Calculated properties

Within DFT-r2SCAN, HfZr3N4 (Cmmm) is found to have a ΔE_f of -2.0 eV per atom.
Within DFT-PBE, CuOSSr (Pmmm, orthorhombic) is found to have a ΔE_f of -1.2 eV per atom.
Within DFT-PBE, ordered AlSe₀.₅S₀.₅ (Pmn2₁, orthorhombic) is found to have a ΔE_f of -0.7 eV per atom.
PbSi5C3Ge3 (Pm) was studied in DFT-PBEsol, where its ΔE_f equals 0.3 eV per atom.
AlGaNSb (Pc, monoclinic) was studied in PBE+D3 (remark: doubtful: it includes the strain energy of another functional's geometry), where its ΔE_f equals -0.3 eV per atom.
Within DFT (LDA), Ge₄NiPt₃Ti₄ (R3m, rhombohedral) (remark: doubtful: it includes the strain energy of another functional's geometry) is found to have a ΔE_f of -0.8 eV per atom.
Within DFT-r2SCAN, Al3P2As (Pmm2) is found to have a ΔE_f of -0.7 eV per atom.
Within PBE+D3(BJ), MoS₂Se₂V (P3m1, trigonal) is found to have a ΔE_f of -0.8 eV per atom.
Within rev-vdW-DF2, α-cesium monoantimonide (P2₁2₁2₁, orthorhombic) (remark: doubtful: it includes the strain energy of another functional's geometry) is found to have a ΔE_f of -0.5 eV per atom.
Within DFT-PBE, Ag₄CaSb₂ (R-3m, rhombohedral) is found to have a ΔE_f of -0.3 eV per atom.
Within DFT-PBE, TaMo2CuAl7 (Cm) is found to have a ΔE_f of -0.2 eV per atom.
Within DFT (LDA), BePbF4 (Pnma) (remark: doubtful: it includes the strain energy of another functional's geometry) is found to have a ΔE_f of -2.9 eV per atom.
Within vdW-DF, delta-AuSn (remark: doubtful: it includes the strain energy of another functional's geometry) is found to have a ΔE_f of 0.0 eV per atom. In experiments on it, the formation enthalpy is -30.45 kJ/mol (Δ, 273 K).
Within DFT-r2SCAN, SnSiSe4 (I-4) is found to have a ΔE_f of -0.5 eV per atom.
cubic cobalt hexafluorozirconate (Fm-3m, cubic) was studied in DFT-r2SCAN, where its ΔE_f equals -3.3 eV per atom.
Within rev-vdW-DF2, ordered Sc₀.₅In₀.₅N (R-3m, rhombohedral) is found to have a ΔE_f of -1.0 eV per atom.
Within DFT (LDA), Ge₂Hf₂SSe (P4mm, tetragonal) is found to have a ΔE_f of -1.1 eV per atom.
In4Ga2P3As3 (Cm) was studied in PBE+D3(BJ) (remark: doubtful: it includes the strain energy of another functional's geometry), where its ΔE_f equals -0.2 eV per atom.
greenockite (cadmium sulphide) (initial structure: wurtzite) was studied in PET-MAD-S 1.6 (machine-learned potential), where its ΔE_f equals -0.8 eV per atom. In the lab, it shows a formation enthalpy of -149.4 kJ/mol (hexagonal, 298 K).
In3As2Sb (I-4m2) was studied in MS2, where its ΔE_f equals -0.2 eV per atom.
Ba₂O₆PbZr (P4/mmm, tetragonal) was studied in DFT-PBEsol, where its ΔE_f equals -2.6 eV per atom.
Ga₈S₂Se₃Te₃ (P3m1, trigonal) was studied in r2SCAN+D4 (remark: doubtful: it includes the strain energy of another functional's geometry), where its ΔE_f equals -0.6 eV per atom.
Within SevenNet-0 (machine-learned potential), alpha-gallium(III) oxide is found to have a ΔE_f of -1.9 eV per atom. When Ga2O3 (C2/m) is measured, the formation enthalpy is -1079 kJ/mol.
Within rSCAN, Zn2SSe (P3m1) (remark: doubtful: it includes the strain energy of another functional's geometry) is found to have a ΔE_f of -0.9 eV per atom.
Within PBE+U, CoCuMnO₄ (Cmcm, orthorhombic) is found to have a ΔE_f of -1.3 eV per atom.
Within DFT-PBEsol, PtPdSi2 (P21/m) is found to have a ΔE_f of -0.7 eV per atom.
Within MACE-MPA-0 (machine-learned potential), GeSb2S4 (I-4m2) is found to have a ΔE_f of -0.1 eV per atom.
Within DFT-PBEsol, L12 Ag₃Mg (Pm-3m, cubic) is found to have a ΔE_f of -0.2 eV per atom.
Within DFT-r2SCAN, antifluorite magnesium plumbide is found to have a ΔE_f of -0.2 eV per atom. When Mg2Pb (Fm-3m) is measured, the formation enthalpy is -12.5 kcal/mol (298 K).
As₃NS₁₂Zr₂ (Pm, monoclinic) was studied in r2SCAN+rVV10 (remark: doubtful: it includes the strain energy of another functional's geometry), where its ΔE_f equals -0.5 eV per atom.
rutile GeO2 (P42/mnm) was studied in DFT-PBEsol, where its ΔE_f equals -1.7 eV per atom. Experiment gives GeO2 (P42/mnm) a formation enthalpy of -2 eV/atom (tetragonal, 298 K).
strontium plumbate (Pm-3m, cubic) was studied in MACE-MPA-0 (machine-learned potential), where its ΔE_f equals -1.8 eV per atom. When SrPbO3 (Pnma) is measured, the formation enthalpy is -949.4 kJ/mol (powder, 298.15 K, isoperibol solution calorimetry in 6M HCl).